NaAlSi [P4/nmm] / GGA-PBEsol / density of states N(E) averaged over approximately EF ± 0.2 eV 0.145 states/eV per atom
β-PbO, 4 GPa / HSE / calculated minimum direct band gap 2.882 eV [observed: PbO (P4/nmm) at ambient pressure: smallest direct gap = 2.84 eV (300 K, optical absorption)]
Li₂MoS₄ (lithium molybdenum sulfide) [I-42m, no. 121] / r2SCAN+rVV10 / E_form -1.0 eV/atom
In₄Ga₂Te₃Se₃ [P3m1, no. 156], under biaxial strain of +2.4% in the (0001) plane / rev-vdW-DF2 / volume 32 Å³ per atom
intermetallic Co₂InAg₃Cu₄ [Amm2, no. 38] / mTASK / net magnetic moment μ 0.4 μB/atom
Ag2PdO2 [Immm], +1% biaxial strain in the (010) plane / DFT-LDA (remark: without LO-TO splitting) / maximum zone-center phonon frequency (no LO-TO splitting) 489 1/cm
LaHO₂ [P2₁/m, no. 11], lattice fixed to that of TbHO₂ / HISS / calculated band gap 6.2 eV
intermetallic Cu₅Co₃PtNi [P4mm, no. 99] / GGA-PBEsol / volume 11 Å³ per atom
Ti₂OF₅ [Imm2, no. 44] / r²SCAN / density of states N(E) averaged over approximately EF ± 0.2 eV 0.355 states/eV per atom / degree of spin polarisation around EF 99.43 % / maximum local spin moment 0.499 μB
intermetallic Y₄PdAu₂Zn [R-3m, no. 166], uniaxial [11-20] strain of +2% / GGA-PBEsol / density of states N(E) averaged over approximately EF ± 0.2 eV 0.610 states/eV per atom / E_strain 2.402 meV per atom / uniaxial stress (tension positive) 1.790 GPa
Cd₄ZnSTeSe₃ [C2, no. 5], under uniaxial strain of +2.4% in the [010] direction, other dimensions fixed / M11 / calculated band gap 6.4 eV
intermetallic TaV₂Rh₃Ni₆ [C2/m, no. 12], under biaxial strain of +4.5% in the (100) plane / MACE-MPA-0 (machine-learned potential) / E_strain 63.77 meV per atom / average in-plane normal stress (+ tensile, − compressive) 16.43 GPa
InSn2Sb3 [Cm], on the lattice of AuSn2Sb3 / DFT-LDA / density of states N(E) averaged over approximately EF ± 0.4 eV 0.377 states/eV per atom
C₁₂H₃₀I₄N₂ [C2/m, no. 12], 1.5 GPa / WC / conduction-band effective mass 1.56 m0
W₂ZrS₅Te [P3m1, no. 156] / HSE06+D3(BJ) / volume 19 Å³ per atom
FeCo2Ga [Fm-3m], at 6 GPa / BEEF-vdW / density of states N(E) averaged over approximately EF ± 0.2 eV 0.262 states/eV per atom / mean magnitude of the group velocity on the Fermi surface 6.354 10⁵ m/s / degree of spin polarisation around EF 60.22 % / maximum local spin moment 2.754 μB